Hf₂ZrSn₂S₁₀ in Cm, no. 8 by rVV10 → calculated bandgap energy 0.21 eV
AuCu₂In in I-4m2, no. 119 by r2SCAN → near-Fermi-level density of states (DOS, window half-width ≈ 0.4 eV) 0.279 states/eV per atom
Mg₂ZnO₃ in Cmmm, no. 65, (010) face, d_slab = 19.1 Å by N12-SX → electron affinity (EA) 1.84 eV
Hf2As in P-62m by HSE12 → near-Fermi-level density of states (DOS, window half-width ≈ 0.2 eV) 0.464 states/eV per atom
YSc8 in I4/mmm by PBEsol (remark: without LO-TO splitting) → highest-frequency Γ mode without LO–TO splitting 191 cm^-1
wolframite-type ferric niobate by r2SCAN → a-axis lattice constant 4.659 Å, b-axis lattice constant 5.630 Å, unit-cell parameter c 4.980 Å [lab value: a = 4.65, b = 5.616, c = 4.996 Å (monoclinic, ordered wolframite type, powder, 300 K, XRD Rietveld refinement, on the paper's own axes)]
Sr₄S₃ in R-3m, no. 166 by PET-MAD-S 1.6 (machine-learned potential) → lowest zone-center optical phonon frequency (negative if imaginary) 52.11 cm^-1
InSn₂Te₃ in P-3m1, no. 164 by r²SCAN+SOC → near-Fermi-level density of states (DOS, window half-width ≈ 0.2 eV) 0.351 states/eV per atom
MgHfZrAg in P4mm, no. 99, (110) face, d_slab = 6.7 Å by HSE06 → calculated bandgap energy 0.00 eV
Ti2Ge in I4/mcm, In substituting for Ge, 1 in 8 by r2SCAN → near-Fermi-level density of states (DOS, window half-width ≈ 0.4 eV) 0.654 states/eV per atom
ordered In₀.₆₂₅Al₀.₃₇₅As in P222, no. 16, neutral Al antisite on the In site (site 4 of 4), 32-atom simulation cell by evGW0@r²SCAN → calculated largest gap near EF 1.157 eV, calculated occupied-unoccupied gap 1.157 eV
CrCo5Ga4 in P4/mmm, (110) surface, 6.0 Å film by PBEsol → average nearest-neighbor distance ⟨dNN⟩ 2.394 Å, extent of the slab's atomic coordinates along the surface normal 4.388 Å, minimum interatomic distance 2.271 Å
cobalt phosphoselenide in P2₁/c, no. 14 by mBJ → calculated largest gap near EF 0.582 eV, calculated occupied-unoccupied gap 0.582 eV
BaIrSbO₆ in P312, no. 149, (11-20) face, d_slab = 10.6 Å by HISS → total magnetic moment per atom 0.11 μB per atom
Li8Te3S in Pm-3m by PET-OMat-S (machine-learned potential) → bulk modulus B 30 GPa
ordered Co₂VSi₁.₅Ge₀.₅ in Amm2, no. 38 by r2SCAN → heat of formation -0.18 eV/atom
Nb₄AlGeC₂ in P-6m2, no. 187, (11-20) face, d_slab = 7.9 Å by rev-vdW-DF2 (remark: doubtful: it includes the strain energy of another functional's geometry) → surface energy σ 2.66 J/m^2
B2 YAl, neutral Al antisite on the Y site, 32-atom simulation cell by vdW-DF2 → near-Fermi-level density of states (DOS, window half-width ≈ 0.4 eV) 0.526 states/eV per atom
L12 Pt₃In, Nb dopant on an In site, substitution level 1/8 by r2SCAN (remark: doubtful) → substitutional energy -1.91 eV
TiVO₄ in P2₁/m, no. 11, (010) face, d_slab = 5.5 Å by HISS → total magnetic moment per atom 0.17 μB per atom
Cd₂HgSe₃ in R3, no. 146, Ga dopant on a Cd site (site 2 of 2), substitution level 1/8 by r2SCAN → a-axis lattice constant 7.544 Å, unit-cell parameter c 21.15 Å, ⟨dNN⟩ (dopant site, 4-fold coordination) 2.449 Å, ΔV_atom/V_atom -0.499 %
FeRhCo2N in P2/m, P substituting for N, 1 in 6 by r2SCAN → a-axis lattice constant 3.759 Å, b-axis lattice constant 3.774 Å, unit-cell parameter c 3.955 Å, ⟨dNN⟩ (dopant site, 6-fold coordination) 2.176 Å, ΔV_atom/V_atom 3.188 %
Ti₃TaRu₄ in P4/mmm, no. 123, neutral Ta monovacancy, 32-atom simulation cell by SCAN+rVV10 → near-Fermi-level density of states (DOS, window half-width ≈ 0.4 eV) 0.240 states/eV per atom
La3Pt3InGaSn in Pm by PBEsol → heat of formation -1.03 eV/atom